Computed values

DFT (PBE) predicts that GaYN2 (space group P3m1, trigonal) has an atomic volume of 15.1 Å3/atom. revPBE+D3 predicts that Cu2NF (space group P-4m2, tetragonal) (5 GPa) has an atomic volume of 11.2 Å3/atom. DFT-LDA gives wurtzite ZnO (space group P63mc) an atomic volume of 11.2 Å3/atom. Experiment gives ZnO (P63mc) a volume of 11.90 Å³/atom (293 K, diffraction). DFT (PBEsol) gives RuCoSi2 (space group P4/mmm, tetragonal) an atomic volume of 11.4 Å3/atom. DFT (PBEsol) predicts that TaNb2W3 (space group P2/m, monoclinic) has an atomic volume of 16.5 Å3/atom. bond-order (force field) predicts that Cd6Se5Te (space group Cm, monoclinic) (-1.6% equibiaxial strain in (100)) has an atomic volume of 28.0 Å3/atom. SevenNet-0 (machine-learned potential) gives CoAgCu6 (space group P4/mmm, tetragonal) an atomic volume of 12.6 Å3/atom. DFT (PBE) predicts that wurtzite InN (space group P63mc) has an atomic volume of 16.0 Å3/atom. In experiments on InN (P63mc), the volume is 15.39 Å³/atom (diffraction). AM05 gives AuCuNiSn (space group F-43m, cubic) an atomic volume of 15.0 Å3/atom. optB88-vdW gives W3MoS6Se2 (space group P3m1) (+1.5% uniaxial strain along [11-20]) an atomic volume of 19.2 Å3/atom. DFT (PBEsol) gives TiOSe (space group F-43m, cubic) an atomic volume of 15.1 Å3/atom. PBE+D3(BJ) gives HfSnSe4 (space group P-3m1, trigonal) (+0.8% equibiaxial strain in (0001)) an atomic volume of 25.3 Å3/atom. rVV10 predicts that NbWTe4 (space group P-6m2, hexagonal) has an atomic volume of 27.3 Å3/atom. Stillinger-Weber (force field) predicts that Cd3S2Se (space group P3m1, trigonal) (+1% [0001] uniaxial strain) has an atomic volume of 25.9 Å3/atom. PET-MAD-S 1.6+D3(BJ) (machine-learned potential) gives ordered K0.5Li0.5AuS (space group Amm2, orthorhombic) (+0.8% equibiaxial strain in (001)) an atomic volume of 23.9 Å3/atom. r2SCAN+D3(BJ) gives ordered Cd0.5Zn0.5ClBr (space group Cm, monoclinic) an atomic volume of 25.0 Å3/atom.